Calculations on Hf4ScGaN2 [P-6m2] (+2% uniaxial strain along [1-100]) with PBEsol yield a volume of 16 Å3/atom.
With PBEsol, we obtain for W<sub>4</sub>TaZrTi<sub>2</sub>Si<sub>4</sub> [Amm2] a lowest q = 0 optical phonon frequency ν<sub>opt</sub> (minus sign if imaginary) of 76.71 cm-1.
With PBEsol, we obtain for Ru<sub>2</sub>TaMg [Fm-3m] a second-order elastic constant C<sub>44</sub> of 99.09 GPa, a Poisson's ratio (Hill) of 0.304, a longitudinal sound velocity v<sub>l</sub> (polycrystalline) of 5.534 km s⁻¹, a transverse acoustic velocity v<sub>T</sub> in polycrystalline form of 2.937 km s⁻¹ and a θ<sub>D</sub>^el of 397.6 K.
With PBEsol, we obtain for Ge<sub>2</sub>BiSbTe<sub>5</sub> [P1] a calculated electronic band gap of 0.0 eV.
With r2SCAN, we obtain for RuMn<sub>3</sub>Y<sub>2</sub>Si<sub>4</sub> [P-4m2] a formation energy from the elements of -0.7 eV/atom.
Calculations on Ca3BiClBr2 [P4/mmm] with HLE16 yield a one-third of the trace of the high-frequency dielectric tensor of 4.438, an orientationally averaged refractive index in the long-wavelength limit of 2.107 and an extraordinary minus ordinary refractive index of 0.035.
With SevenNet-l3i5+D3(BJ) (machine-learned potential), we obtain for Ga<sub>2</sub>Zn<sub>3</sub>CdAg<sub>2</sub>S<sub>8</sub> [P1] (under 8 GPa) a volume of 19 Å3/atom.
With PBEsol, we obtain for MoLa<sub>6</sub>O<sub>12</sub> [R-3] (remark: doubtful) a m<sub>h</sub>* (harmonic average over directions) of 2.745 m_0.
With r2SCAN, we obtain for Au<sub>2</sub>Rh<sub>3</sub>IrLa<sub>4</sub> [Cm] (under uniaxial strain of +0.75% in the [100] direction) a volume of 23 Å3/atom.
With LDA, we obtain for RhCu2 [Cmcm] (on the lattice of NiCu2) a density of electronic states g(E) within roughly 0.2 eV on either side of the Fermi level of 0.925 states/eV per atom.
With HSE06+BSE, we obtain for AlYB<sub>2</sub>O<sub>6</sub> [R-3] a binding energy E<sub>bind</sub> of the lowest momentum-direct exciton of 1.495 eV, an excitation energy of the lowest-lying bright excitonic state of 6.325 eV and a n<sub>BSE</sub>(589 nm) of 1.797.
With GFN1-xTB (tight binding), we obtain for Cu<sub>8</sub>Ag [P-31m] a volume of 14 Å3/atom.
With HSEsol, we obtain for Sr2CaMgCl8 [Cmmm] (remark: doubtful: it includes the strain energy of another functional's geometry) an energy relative to the ordered Immm structure of -1.821 meV/atom.
Calculations on AgHfSi<sub>2</sub> [P4/nmm] with MS0 yield a formation energy from the elements of -0.2 eV/atom.
Calculations on potassium uranate (K<sub>2</sub>UO<sub>4</sub>) [Cmmm] with r2SCAN yield a volume of 21 Å3/atom. As measured, K2UO4 (I4/mmm) has a volume of 17.62 Å³/atom (diffraction).
With r2SCAN+rVV10, we obtain for Ga<sub>7</sub>P<sub>2</sub>As<sub>3</sub>Sb<sub>2</sub> [Cm] (under 2 GPa) an E<sub>onset</sub> (α = 10 μm⁻¹) of 2.206 eV, a power reflection coefficient at 589 nm of 37.71 %, an index of refraction n for 589 nm light of 4.150, a k (589 nm) of 0.358, an index of refraction n for 193 nm light of 1.240 and a k (193 nm) of 2.730.
Calculations on HgGaCl4 [P-1] (-1.2% uniaxial strain along [100]) with rev-vdW-DF2 yield a calculated electronic band gap of 2.5 eV.
Calculations on Ti<sub>3</sub>Y<sub>4</sub>O<sub>12</sub> [R-3] with HSE06 yield a calculated density of 5.378 g/cm³, an avg. NN distance r<sub>NN</sub> of 1.985 Å, a lattice constant a of 5.406 Å, a c-axis length of 25.30 Å and an average distance from the Y site to the atoms in its nearest-neighbour shell of 2.419 Å.
With G0W0+BSE, we obtain for aluminum nitride (AlN) [F-43m] (under 3 GPa) a n<sub>BSE</sub>(589 nm) of 2.182. In experiments on AlN (P63mc) at ambient pressure, the refractive index is 2.11 (at 1550 nm, 300 K).
Calculations on Co4Hf2Si3Ge [Amm2] with HSE06 yield a formation energy from the elements of -0.5 eV/atom.
With HSE06, we obtain for silica (SiO<sub>2</sub>) [P6<sub>3</sub>22] a volume of 16 Å3/atom. When SiO2 (P3221) is measured, the volume is 12.54 Å³/atom (diffraction).
With HSE06, we obtain for GeHfO<sub>4</sub> [Amm2] a calculated lowest direct bandgap of 6.122 eV.
Calculations on ZnIr<sub>7</sub> [Fm-3m] with HSE06 yield a calculated electronic band gap of 0.0 eV.
Calculations on B<sub>6</sub>NP<sub>5</sub> [Pmm2] (-1.5% (001) biaxial strain) with GFN1-xTB (tight binding) yield a m<sub>h</sub>* (harmonic average over directions) of 0.276 m_0, a ΔE vs. the undeformed cell of 5.917 meV/atom and a mean in-plane stress (negative in compression) of -5.931 GPa.